According to DFT-PBEsol, ordered AlP₀.₆As₀.₄ in No. 44 has a volume of 21.4 Å³ per atom.

At the r2SCAN+D3(BJ) level, Mo₃S₄Te₄Ti in No. 156 (-1% uniaxial strain parallel to [11-20]) (remark: without LO-TO splitting) shows a highest zone-center phonon frequency of 434 cm⁻¹.

At the mBEEF level, CdCl₆Cs₂Sr in No. 225 ((110)-plane biaxial strain: -1.6%) shows an energy relative to the unstrained cell of 3.085 meV/atom and a mean in-plane stress, positive in tension of -0.770 GPa.

At the PET-MAD-S 1.6 (machine-learned potential) level, AuCuIn₂O₄ in No. 187 shows a volume of 14.2 Å³ per atom.

According to DFT-PBEsol, ZnSiSb2 in I-42d has a bulk modulus of 57 GPa.

In experiments on Ga0.25Al0.75N (alloy, wurtzite, P63mc), the band gap is 5.25 eV (film, 300 K, deep-UV photoluminescence). At the B3LYP level, ordered Ga₀.₂₅Al₀.₇₅N in No. 215 ((111)-plane biaxial strain: +0.75%) shows a computed band gap of 5.20 eV.

As measured, unstrained AgCl (rock-salt, Fm-3m) has a band gap of 3.2 eV (300 K, indirect). At the GFN1-xTB (tight binding) level, rock salt AgCl (-0.8% uniaxial strain parallel to [111]) shows a computed band gap of 1.87 eV.

According to DFT (LDA), PRbTe₃ in No. 71 has a density of states within about 0.2 eV of the Fermi level of 0.406 states/eV per atom.

In the lab, CuI (F-43m) shows a volume of 27.74 Å³/atom (diffraction). According to optB88-vdW, CuI in No. 12 has a volume of 31.5 Å³ per atom.

According to DFT-r2SCAN, K2Cd2STe2 in C2/m has a volume of 33.6 Å³ per atom.

According to HISS, GeNi in No. 129 ((110)-plane biaxial strain: -4.5%) (remark: without LO-TO splitting) has a highest zone-center phonon frequency of 368 cm⁻¹.

At the TM level, Cd₂MgO₄Zn in No. 160 (+5.4% [0001]/[11-20] shear strain) shows a computed band gap of 0.16 eV.